AsOF (space group P4<sub>1</sub>2<sub>1</sub>2) by r2SCAN+rVV10 → computed lowest direct bandgap 2.753 eV
MgRuO<sub>4</sub> (space group I4<sub>1</sub>/amd) by SevenNet-l3i5 (machine-learned potential) (remark: without LO-TO splitting) → maximum zone-center phonon frequency (no LO-TO splitting) 916 cm-1
MoSTe (space group R-3m), on the lattice of TiSTe by rev-vdW-DF2 → near-Fermi-level density of states (DOS, window half-width ≈ 0.2 eV) 0.416 states/eV per atom
BaSe<sub>2</sub>Mo<sub>2</sub>O<sub>11</sub> (space group Cmc2<sub>1</sub>), +1.5% biaxial strain in the (010) plane by DFT-PBEsol → average volume per atom 15 Å³ per atom
C<sub>3</sub>H<sub>6</sub>S (space group P2<sub>1</sub>/c), at 1.5 GPa by rVV10 (remark: without LO-TO splitting) → maximum zone-center phonon frequency (no LO-TO splitting) 3043 cm-1
Pd2AuTe6 (space group P-31m, no. 162), biaxial ε∥ = -2.4%, (0001) plane by DFT-PBEsol → elastic strain energy 10.56 meV per atom, ⟨σ<sub>∥</sub>⟩ (tension positive) -2.897 GPa
CsRbPb<sub>2</sub>Br<sub>6</sub> (space group P4/mmm), +2.4% shear strain between [110] and [001] by DFT-HSE06 → computed lowest direct bandgap 2.277 eV, elastic strain energy 0.313 meV per atom, τ<sub>shear</sub> 0.100 GPa
KSrCO<sub>3</sub>F (space group P-6m2) by DFT-PBEsol → lowest zone-center optical phonon frequency (negative if imaginary) 60.14 cm-1, mean high-frequency relative permittivity 2.373, directionally averaged long-wavelength refractive index 1.540, optical birefringence (extraordinary minus ordinary) -0.122 [observed: size of the birefringence = 0.1049 (at 1064 nm, refractive indices measured at five wavelengths)]
alpha-Ti (space group P63/mmc) by WC+SOC → near-Fermi-level density of states (DOS, window half-width ≈ 0.2 eV) 1.172 states/eV per atom, mean Fermi speed 2.444 10⁵ m/s
MoMnNi6 (space group P-6m2) by DFT-PBEsol → ΔE<sub>f</sub> -0.1 eV/atom
Sc<sub>3</sub>Sn<sub>3</sub>Si<sub>2</sub> (space group P-62m) by DFT (LDA) → near-Fermi-level density of states (DOS, window half-width ≈ 0.2 eV) 0.589 states/eV per atom
ScMnPt<sub>2</sub> (space group P4/mmm), -3.6% biaxial strain in the (001) plane by DFT (LDA) → near-Fermi-level density of states (DOS, window half-width ≈ 0.2 eV) 0.624 states/eV per atom, mean Fermi speed 3.749 10⁵ m/s, spin polarization ratio near the Fermi energy -56.06 %, maximum site-projected spin moment 3.451 μB